Calculated properties

At the r2SCAN+rVV10 level, rhombohedral SrMgTe2 in R-3m, rhombohedral shows a crystallographic density D_x of 4.88 g cm⁻³, a decomposition energy ΔE_d (compound minus competing phases) of 57 meV atom⁻¹ and an E_coh of 3.67 eV/atom. According to r2SCAN+rVV10, rock-salt cadmium(II) sulfide in Fm-3m, cubic has a G-modulus of 40 GPa and a Young's modulus of 105 GPa. Experiment gives CdS (P63mc) a shear modulus of 15 GPa and a Young's modulus of 45 GPa. According to RPBE, the trigonal Ta2Nb2Ge2C3(0001) surface in P-3m1, trigonal has a H adsorption energy (RPBE) of -0.05 eV. According to DFT (r2SCAN), Ca2Ag2InV3O12 in Cc has a crystallographic density D_x of 4.52 g cm⁻³, a decomposition energy ΔE_d (compound minus competing phases) of 11 meV atom⁻¹ and an E_coh of 5.39 eV/atom. According to DFT (r2SCAN), orthorhombic Y7NiPd2 in Cmc21, orthorhombic has a total magnetic moment per atom of 0.23 μB per atom. At the r2SCAN+rVV10 level, orthorhombic Y5GaS4 in Cmcm, orthorhombic shows a calculated energy gap of 0.00 eV. According to r2SCANh, tetragonal Pb16Zr4Ti12O47Se in I4mm, tetragonal has a ΔH_f of -2.54 eV/atom. According to DFT (r2SCAN), orthorhombic AgNb2O6 in Pbcn, orthorhombic has an E(lowest non-FM order) − E(FM) of -8 meV per magnetic atom. According to DFT (r2SCAN), the cubic Fe3Pt(210) surface in Pm-3n, cubic has a surface energy σ of 2.22 J m⁻². According to DFT (r2SCAN), trigonal Fe2Co3Al in P-3m1, trigonal has a G-modulus of 123 GPa and a Young's modulus of 307 GPa. According to the study of a defect (r2SCAN+rVV10, against HSE06's band edges), interstitial H in CaSnSeS in R3m has a defect formation energy for a midgap Fermi level, minimized over the allowed atomic chemical potentials of 1.38 eV. According to DFT (r2SCAN), rhombohedral Pd3S8 in R-3, rhombohedral has a ΔH_f of -0.23 eV/atom. According to DD-RSH-CAM with spin-orbit coupling, rhombohedral K5Li3Ba4Mg4H24 in R3m, rhombohedral has a calculated energy gap of 4.56 eV. At the DFT (r2SCAN) level, orthorhombic LaIrO3 in Pnma, orthorhombic shows a crystallographic density D_x of 9.89 g cm⁻³, a decomposition energy ΔE_d (compound minus competing phases) of 75 meV atom⁻¹ and an E_coh of 6.15 eV/atom. At the DFT (r2SCAN) level, the triclinic Hf2Ta4Rh7Sb7(100) surface in P1, triclinic shows a surface energy σ of 1.66 J m⁻². At the DFT (r2SCAN) level, tetragonal Lu2Si2O7 (lutetium pyrosilicate) in P41212, tetragonal shows an atomic volume of 11.7 Å3/atom. In the lab, it shows a volume of 11.70 Å³/atom (293 K, diffraction). At the DFT (r2SCAN) level, monoclinic Cs2Mg2PtTiSb2O12 in P2, monoclinic shows a G-modulus of 32 GPa and a Young's modulus of 84 GPa. According to HSEsol, hexagonal Ga2SeS in P63mc, hexagonal has a total magnetic moment per atom of 0.00 μB per atom. According to DFT (r2SCAN), the (111) surface of Zn(OH)F in Pnma has a surface energy σ of 0.60 J m⁻². At the DFT (r2SCAN) level, CuTaW3S8 in P63/mmc shows a total magnetic moment per atom of 0.00 μB per atom. According to DFT (r2SCAN), YZr2 in P6/mmm has an atomic volume of 25.7 Å3/atom. At the r2SCAN+rVV10 level, tetragonal BiOBr in P4/nmm shows a bulk modulus of 44 GPa. According to RPBE, the tetragonal CoPd7(114) surface in I4/mmm, tetragonal has a H adsorption energy (RPBE) of -0.40 eV. According to DFT (r2SCAN), TiTaAl2 in I4/mmm has a total magnetic moment per atom of 0.00 μB per atom. According to DFT (r2SCAN), orthorhombic Pt2GeSi in Pmc21, orthorhombic has a crystallographic density D_x of 12.91 g cm⁻³, an E_coh of 5.54 eV/atom and a density of states at the Fermi level of 0.22 per eV per atom. At the DFT (r2SCAN) level, the monoclinic Ni27Cu5Ge31B2(011) surface in Pm, monoclinic (slab: large) shows a DFT-r2SCAN H2O adsorption energy of -0.39 eV, a DFT-r2SCAN NH3 adsorption energy of -0.80 eV and a r2SCAN adsorption energy difference (H2O minus NH3) of 0.41 eV. According to r2SCAN+U, La15Ni9O32 in P1 has a ΔH_f of -2.90 eV/atom. According to DFT (r2SCAN), rhombohedral Al2Te2O9 in R-3c, rhombohedral has a crystallographic density D_x of 5.90 g cm⁻³, a decomposition energy ΔE_d (compound minus competing phases) of 76 meV atom⁻¹ and an E_coh of 4.73 eV/atom. At the r2SCAN+U level, MoO3 in P63/m shows a crystallographic density D_x of 3.89 g cm⁻³ and a decomposition energy ΔE_d (compound minus competing phases) of 48 meV atom⁻¹. Experimentally, MoO3 (molybdite, Pnma) has a density of 4.71 g/cm³ (299 K, X-ray density). At the hybrid DFT (HSE06) level, orthorhombic AcAlP2 in Pnma, orthorhombic shows a calculated minimum vertical gap between the valence and conduction bands of 0.49 eV. At the DFT (r2SCAN) level, orthorhombic Mo4PdHg in Pmma, orthorhombic shows a crystallographic density D_x of 11.77 g cm⁻³, an E_coh of 4.45 eV/atom and a density of states at the Fermi level of 0.621 per eV per atom. At the DFT (r2SCAN) level, rhombohedral Gd6AcSc7O14 in R-3, rhombohedral shows a ΔH_f of -3.08 eV/atom.